How well do first-principles methods describe CsAl(NH2)4 (P4/n)?

Volume. Calculations give 10.16 Å³/atom with r2SCAN+rVV10. Measurements give 10.94 Å³/atom (diffraction) and 11.03 Å³/atom (diffraction).